DFT results

optB88-vdW predicts that a 2D slab of Mo2S3Se (P21/m, #11) (2-layer stack) has an ionisation energy of 5.92 eV.

PBE+D3(BJ) predicts that CaO2Sr(11-20) (P-6m2, #187) (slab thickness = 8.5 Å) has an ionisation energy of 2.34 eV.

HSE06@PBE predicts that a (010)-oriented surface of Ta2O5 (ditantalum pentoxide) (Cmmm, #65) (slab thickness = 19.5 Å) has an ionisation energy of 6.82 eV.

Experimentally, the (110) surface of ZnTe (F-43m) has an ionisation energy of 5.75 eV ((110) face). r2SCAN gives zinc blende ZnTe(110) (slab thickness = 17.2 Å) an ionisation energy of 5.36 eV.

PBEsol predicts that AsGaInP(11-20) (P3m1, #156) (slab thickness = 4.1 Å) has an ionisation energy of 5.54 eV.

PBEsol predicts that the (110) surface of LaTaN2O (Fmmm) (8.4 Å film) has an ionisation energy of 4.74 eV.

PBE0 predicts that a (010)-oriented surface of AlNbO4 (aluminum orthoniobate) (Pbcn, #60) (slab thickness = 5.6 Å) has an ionisation energy of 8.93 eV.

PBEsol predicts that MgO5Zn4(110) (I4/mmm, #139) (slab thickness = 6.4 Å) has an ionisation energy of 5.00 eV.

Experiment gives WS2 (R3m) an ionisation energy of 5.74 eV (film, 1 layer). LDA gives a sheet of 3R-WS2 (R3m) (4 layers) (remark: doubtful) an ionisation energy of 5.14 eV.

PBEsol gives AsGaIn2P2(010) (Imm2, #44) (slab thickness = 18.4 Å) an ionisation energy of 4.97 eV.

LDA predicts that the (11-20) surface of ScGaN2 (R-3m) (7.8 Å film) has an ionisation energy of 4.27 eV.

PBEsol predicts that vacancy-ordered double perovskite cesium chlorostannate(110) (Fm-3m, #225) (slab thickness = 7.3 Å) has an ionisation energy of 7.19 eV.

HSE06@PBE predicts that GeN4Si2(010) (P21/m, #11) (slab thickness = 6.0 Å) has an ionisation energy of 7.05 eV.

HSE06 predicts that InN2Sc(110) (P4/mmm, #123) (slab thickness = 9.2 Å) has an ionisation energy of 4.23 eV.

PBEsol predicts that GeSi4Sn(010) (Cm, #8) (8.0 Å thick hydrogen-passivated film) has an ionisation energy of 4.67 eV.

HSE06 gives a 2D slab of MoSSe3W (Cm, #8) (2-layer stack) (remark: doubtful) an ionisation energy of 5.70 eV.

r2SCAN predicts that a slab model of the (111) surface of CaCl2 (calcium dichloride) (thickness ≈ 8 Å, F substituted for the outermost Cl) has an ionisation energy of 6.55 eV.

RPBE gives Cd2MgTe3(11-20) (P3m1, #156) (slab thickness = 9.3 Å) an ionisation energy of 5.42 eV.

SCAN predicts that GaIn3N4(010) (Cm, #8) (slab thickness = 5.2 Å) has an ionisation energy of 5.48 eV.

PBE+D3(BJ) predicts that a 2D slab of HfS8SnZr2 (Cm, #8) (1L) has an ionisation energy of 6.47 eV.

As measured, GeS (orthorhombic layered, Pnma) has an ionisation energy of 5.74 eV (XPS). rev-vdW-DF2 predicts that a 2D slab of orthorhombic germanium(II) sulfide (Pnma, #62) (4-layer stack) has an ionisation energy of 5.08 eV.

PBEsol predicts that the (001) surface of RbAgHfTe3 (P21/m) (10.0 Å film) has an ionisation energy of 5.03 eV.

PBEsol gives wurtzite aluminum monophosphide(11-20) (P63mc, #186) (slab thickness = 7.7 Å) an ionisation energy of 5.88 eV.

r2SCAN gives the (010) surface of WMo2AlN4 (Cm) (6.2 Å film) an ionisation energy of 4.01 eV.